Simulation summary

wurtzite cadmium selenide, uniaxial strain ∥ [0001]: -0.5%
functional: PBEsol+D3(BJ)
lowest zone-centre optic mode frequency (negative when imaginary): 23.96 cm-1

LiIn3 (Pm-3m)
functional: PBEsol
volume: 22 Å³ per atom

hexagonal ScCo6P4 (#187)
functional: PBE
formation enthalpy: -0.8 eV per atom

orthorhombic Mo3WTe8 (#44), (010) biaxial strain, ε_∥ = +2%, ε_⊥ = 0
functional: rev-vdW-DF2
remark: doubtful
average electron effective mass: 0.80 m_e

MgNiFe4O8 (R3m)
functional: PBE
cell parameter a: 5.977 Å
cell parameter along the c axis: 14.54 Å
D_calc: 4.812 g/cm^3
nearest-neighbor distance averaged over all atoms: 1.954 Å
min. Ni–1NN distance: 2.042 Å
first-shell Ni bond distance (max.): 2.095 Å

Hf2Rh (I4/mcm)
functional: PET-MAD-S 1.6 (machine-learned potential)
formation enthalpy: -0.6 eV per atom
experiment: Hf2Rh (Fd-3m): formation enthalpy = -201 kJ/mol (give or take 0.016)

trigonal Al2NP (#156)
functional: PET-OMat-S (machine-learned potential)
volume: 15 Å³ per atom

NiAuSn8 (C222), +2% biaxial strain in the (001) plane, other dimensions held
functional: LDA
calculated E_g: 0.0 eV

trigonal AgAuCuSn (#156), (0001) biaxial strain, ε = -3%
functional: LDA
near-Fermi-level density of states (DOS, window half-width ≈ 0.2 eV): 0.406 states/eV per atom
average v_F: 9.089 10⁵ m/s

orthorhombic RbSrI3 (#62)
functional: rSCAN
calculated minimum direct band gap: 4.027 eV

monoclinic FePtNi2 (#10)
functional: PBEsol
magnetic moment: 1.2 μB/atom

monoclinic MgHfSi2O7 (#5)
functional: PBE
formation enthalpy: -3.0 eV per atom